Compound  Space group  Case  Functional  Remark  Result  experiment
YLuSe2F2  R-3m, #166  -0.8% (0001) biaxial strain  DFT-PBE  -  calculated minimum direct band gap 2.613 eV  -
BePd  Pm-3m  on the lattice of MnPd  PW91  -  calculated electronic band gap 0.00 eV  -
GaAl6Sb7  R3m, #160  -  DFT-r2SCAN  doubtful: it includes the strain energy of another functional's geometry  heat of formation -0.25 eV/atom  -
TiNiSi  F-43m  -  MACE-MPA-0 (machine-learned potential)  -  heat of formation -0.71 eV/atom  -
HfGeO4  P-4m2, #115  -  DFT-PBE  -  average volume per atom 10.8 Å3/atom  HfGeO4 (I41/a): volume = 10.34 Å³/atom (diffraction)
BiInS2Te  Imm2, #44  -  r²SCAN+SOC  doubtful: it includes the strain energy of another functional's geometry  heat of formation -0.28 eV/atom  -
Ba2TiPbO6  P4mm, #99  -  DFT-PBEsol  -  crystal density 7.237 g/cm³; mean distance to the closest neighbouring atom 2.141 Å; a 5.799 Å; cell length c 4.269 Å; mean Pb-site bond distance (CN = 6) 2.152 Å  -
4H-ZnS  P6_3mc, #186  -0.75% (0001) biaxial strain  PET-OMat-S (machine-learned potential)  -  average volume per atom 20.0 Å3/atom  unstrained ZnS (4-layer polytype, P63mc): volume = 19.81 Å³/atom (diffraction)
Nb2TiRe  P2/m  +1.2% biaxial strain in the (001) plane  DFT-PBEsol  -  longest Ti bond length in the first coordination shell 3.196 Å; ε_zz (z normal to the (001) plane) -1.113 %  -
ScTaPd6  P4/mmm, #123  -  DFT-PBEsol  -  average volume per atom 15.1 Å3/atom  -
ordered In0.25Ga0.75N  Cm, #8  -  DFT-PBEsol  -  G_VRH 86.99 GPa; Hill Young's modulus E_H 223.1 GPa; VRH Poisson's ratio 0.282; theoretical Vickers hardness (H_v, empirical model) 13.14 GPa; aggregate compressional wave velocity V_P 6.697 km s⁻¹  -
ordered GeS0.5Se0.5  -  free-standing 2D crystal, uniaxial strain of +1% parallel to the shortest primitive vector  DFT-PBEsol  -  in-plane transverse strain -0.785 %  -
Ga4NPAs2  Cm, #8  -  PET-OMat-S (machine-learned potential)  -  heat of formation -0.25 eV/atom  -
Sc3BTl  Pm-3m  -  MS2  -  N(E) within ~0.2 eV of E_F 0.795 states/eV per atom  -
h-BN  P63/mmc  at 1 GPa  r²SCAN+rVV10  -  average volume per atom 8.6 Å3/atom  BN (P63/mmc) at ambient pressure: volume = 9.04 Å³/atom (diffraction)
Ti4AgCu3  Amm2, #38  -  DFT-PBE  -  heat of formation -0.09 eV/atom  -